## CsGaSe$_{2}$ [C2/c, no. 15]
r²SCAN results
cell volume per atom: 35.0 Å3/atom

## Mn$_{2}$PdPt [Pmmm, no. 47]
r²SCAN results
cell volume per atom: 14.7 Å3/atom

## NaRuO$_{2}$ [C2/m, no. 12]
r2SCAN+rVV10 results
cell volume per atom: 10.6 Å3/atom
experimental value: NaRuO2 (R-3m): volume 10.84 Å³/atom (diffraction)

## Cs$_{2}$YAlF$_{6}$ [R3m, no. 160]
r²SCAN results
cell volume per atom: 27.4 Å3/atom

## Zn$_{2}$GaPN$_{4}$ [Pc, no. 7]
r2SCANh results
cell volume per atom: 10.6 Å3/atom

## CsCl-type cesium bromide [Pm$\bar{3}$m, no. 221]
HSEsol results
cell volume per atom: 38.4 Å3/atom

## UFe4Al8 [I4/mmm]
r²SCAN results
cell volume per atom: 14.7 Å3/atom

## RbNbMo$_{2}$S$_{3}$ [P2$_{1}$/m, no. 11]
GGA-PBE results
cell volume per atom: 24.0 Å3/atom

## rock-salt calcium telluride [Fm$\bar{3}$m, no. 225]
r²SCAN results
cell volume per atom: 32.5 Å3/atom
experimental value: volume 31.93 Å³/atom (diffraction)

## CsOsF6 [R-3]
r²SCAN results
cell volume per atom: 17.8 Å3/atom

## MgW$_{3}$N$_{6}$ [P6$_{3}$/mmc, no. 194]
r²SCAN results
cell volume per atom: 9.6 Å3/atom

## SrCoF$_{6}$ [R$\bar{3}$m, no. 166]
PBE+U results
cell volume per atom: 12.9 Å3/atom

## MnPd$_{2}$F$_{6}$ [Pnnm, no. 58]
r2SCAN+U results
cell volume per atom: 13.7 Å3/atom

## CsCu$_{2}$I$_{3}$ [Cmcm, no. 63]
r2SCAN+rVV10 results
cell volume per atom: 33.9 Å3/atom
experimental value: volume 34.94 Å³/atom (diffraction)

## Ti2NiB2 [Immm]
r²SCAN results
cell volume per atom: 10.4 Å3/atom

## Bi$_{2}$VO$_{5}$ [I4mm, no. 107]
r2SCAN+U results
cell volume per atom: 14.1 Å3/atom

## CaPt$_{2}$Ge$_{2}$ [P4/nmm, no. 129]
r²SCAN results
cell volume per atom: 18.9 Å3/atom

## Fe$_{3}$CoB$_{2}$ [Cmmm, no. 65]
r²SCAN results
cell volume per atom: 9.0 Å3/atom

## BeSb2 [I41/amd]
r²SCAN results
cell volume per atom: 26.1 Å3/atom

## Rb5I3BrCl [Imm2]
r2SCAN+rVV10 results
cell volume per atom: 44.2 Å3/atom

## NASICON-type Na$_{4}$V$_{2}$(PO$_{4}$)$_{3}$
r²SCAN results
cell volume per atom: 11.7 Å3/atom

## lithium calcium silicate [I$\bar{4}$2m, no. 121]
r2SCAN+rVV10 results
cell volume per atom: 10.1 Å3/atom
experimental value: volume 10.33 Å³/atom (diffraction)

## CsTaF6 [Fm-3m]
HSE results
cell volume per atom: 30.2 Å3/atom

## orthorhombic sodium perchlorate [Cmcm, no. 63]
r2SCAN+rVV10 results
cell volume per atom: 12.7 Å3/atom
experimental value: volume 13.58 Å³/atom (diffraction)